{"formula": "Mg2ZrHfS6", "sg": "R3", "xc": "PET-OMat-S (machine-learned potential)", "formation energy from the elements [eV atom⁻¹]": -1.47}
{"formula": "Nb4Mn5Fe3", "sg": "Amm2", "xc": "PBE", "formation energy from the elements [eV atom⁻¹]": -0.14}
{"formula": "CsNaSnN2", "sg": "P-4m2", "xc": "PET-OMat-S (machine-learned potential)", "formation energy from the elements [eV atom⁻¹]": 0.31}
{"formula": "TiHf2TaSi4", "sg": "Pmmm", "xc": "PBEsol", "formation energy from the elements [eV atom⁻¹]": -0.48}
{"formula": "L11 PtCu", "sg": "R-3m", "xc": "PBE", "remark": "doubtful: it includes the strain energy of another functional's geometry", "formation energy from the elements [eV atom⁻¹]": -0.14}
{"formula": "Cu2AsCl", "sg": "P3m1", "xc": "MACE-MPA-0 (machine-learned potential)", "formation energy from the elements [eV atom⁻¹]": -0.14}
{"formula": "TiHf2NbSi8", "sg": "Pmm2", "xc": "PW91", "formation energy from the elements [eV atom⁻¹]": -0.48}
{"formula": "BiScAl2O6", "sg": "I-42m", "xc": "PBE", "remark": "doubtful: it includes the strain energy of another functional's geometry", "formation energy from the elements [eV atom⁻¹]": -2.46}
{"formula": "CrPtTe4", "sg": "P2/m", "xc": "PBE", "remark": "doubtful: it includes the strain energy of another functional's geometry", "formation energy from the elements [eV atom⁻¹]": -0.34}
{"formula": "BeZn3Te4", "sg": "Cc", "xc": "PBE", "formation energy from the elements [eV atom⁻¹]": -0.43}
{"formula": "Eu13Mn4Hg7", "sg": "R3m", "xc": "PBE+U", "formation energy from the elements [eV atom⁻¹]": -0.08}
{"formula": "Pt2SSe3", "sg": "P-1", "xc": "PBE", "remark": "doubtful: it includes the strain energy of another functional's geometry", "formation energy from the elements [eV atom⁻¹]": -0.34}
{"formula": "lutetium niobate", "sg": "P-4m2", "xc": "PBE", "remark": "doubtful: it includes the strain energy of another functional's geometry", "formation energy from the elements [eV atom⁻¹]": -2.89}
{"formula": "HfZrTi2O8", "sg": "I-4", "xc": "SevenNet-0 (machine-learned potential)", "formation energy from the elements [eV atom⁻¹]": -3.27}
{"formula": "CoCu3Al6", "sg": "P3m1", "xc": "PBE", "formation energy from the elements [eV atom⁻¹]": -0.30}
{"formula": "AlB2-type scandium diboride", "xc": "LDA", "formation energy from the elements [eV atom⁻¹]": -0.93, "measured": "formation enthalpy = -307 kJ/mol (AlB2 type, solution calorimetry)"}
{"formula": "cobalt ditelluride", "sg": "P63/mmc", "xc": "rev-vdW-DF2", "formation energy from the elements [eV atom⁻¹]": -0.07, "measured": "CoTe2 (Pnnm): formation enthalpy = -19.5 kcal/mol, or -0.282 eV/atom (measured at 603-723 K, corrected to 298 K with estimated heat capacity change, emf cell)"}
{"formula": "NiCoPtAl3", "sg": "P4mm", "xc": "PBE", "formation energy from the elements [eV atom⁻¹]": -0.72}
{"formula": "Ag5CuGaSn", "sg": "Pmm2", "xc": "revPBE", "formation energy from the elements [eV atom⁻¹]": 0.02}
{"formula": "niobium phosphide", "sg": "P63/mmc", "case": "initially wurtzite", "xc": "RPBE", "formation energy from the elements [eV atom⁻¹]": -0.58}
{"formula": "palladium monosilicide", "sg": "Pmmn", "xc": "LDA", "formation energy from the elements [eV atom⁻¹]": -0.51, "measured": "PdSi (Pnma): formation enthalpy = -57.8 kJ/mol"}
{"formula": "dibarium silicide", "sg": "Fm-3m", "xc": "r2SCAN+D3(BJ)", "formation energy from the elements [eV atom⁻¹]": -0.39, "measured": "Ba2Si (Pnma): formation enthalpy = -107 kJ/mol (powder, Knudsen effusion vapour pressures)"}
{"formula": "Cd5Hg3Te8", "sg": "Pm", "case": "ordered Pm structure with 54% unlike-atom pairs", "xc": "PET-OMat-S (machine-learned potential)", "formation energy from the elements [eV atom⁻¹]": -0.34}
{"formula": "HfTiO4", "sg": "P-4m2", "xc": "r²SCAN", "formation energy from the elements [eV atom⁻¹]": -3.43, "measured": "HfTiO4 (orthorhombic alpha-PbO2 type, disordered, Pbcn): formation enthalpy = -2034 kJ/mol, or -3.513 eV/atom (powder, 298 K, oxide-melt solution calorimetry with tabulated oxide enthalpies)"}
{"formula": "Sr6GaP5", "sg": "P63/mcm", "xc": "PET-OMAD-S (machine-learned potential)", "formation energy from the elements [eV atom⁻¹]": -1.03}
{"formula": "Ru6MoSi6", "sg": "P6/mmm", "xc": "PBEsol", "remark": "doubtful: it includes the strain energy of another functional's geometry", "formation energy from the elements [eV atom⁻¹]": -0.27}
{"formula": "Ag6Cl5I", "sg": "Cmmm", "xc": "PBE", "remark": "doubtful: it includes the strain energy of another functional's geometry", "formation energy from the elements [eV atom⁻¹]": -0.39}
{"formula": "Al5AsSb4", "sg": "R3m", "xc": "PBEsol", "formation energy from the elements [eV atom⁻¹]": -0.15}
{"formula": "Ga3P2As", "sg": "Imm2", "xc": "r²SCAN", "formation energy from the elements [eV atom⁻¹]": -0.50}
{"formula": "Pb3W2O9", "sg": "R-3c", "xc": "LDA", "formation energy from the elements [eV atom⁻¹]": -1.99}
{"formula": "NbTaMo2", "sg": "Fm-3m", "xc": "PBE", "formation energy from the elements [eV atom⁻¹]": -0.15}
{"formula": "Cu2PBr", "sg": "P-6m2", "xc": "MACE-MPA-0 (machine-learned potential)", "remark": "doubtful: it includes the strain energy of another functional's geometry", "formation energy from the elements [eV atom⁻¹]": 0.09}